## spinel zinc gallium oxide
HSE06 hybrid DFT results
calculated VBM–CBM gap: 4.40 eV

## LiSrMgGaS4 (I-4)
HSE06 hybrid DFT results
calculated VBM–CBM gap: 4.35 eV

## K2BeGeTe4 (I-42m, No. 121)
HSE06 hybrid DFT results
calculated VBM–CBM gap: 1.08 eV

## chalcopyrite BeGeAs2
HSE06 hybrid DFT results
calculated VBM–CBM gap: 1.30 eV

## tetragonal lithium indate
HSE06 hybrid DFT results
calculated VBM–CBM gap: 3.39 eV
expt.: band gap 4.0 eV (tetragonal, powder, UV-vis diffuse reflectance)

## YTa3O9 (P21/m, No. 11)
HSE06 hybrid DFT results
calculated VBM–CBM gap: 4.93 eV

## chalcopyrite zinc tin diphosphide
DD-RSH-CAM with spin-orbit coupling results
calculated VBM–CBM gap: 1.78 eV
expt.: band gap 1.66 eV

## GaGeS (P-3m1, No. 164)
HSE06 hybrid DFT results
calculated VBM–CBM gap: 0.71 eV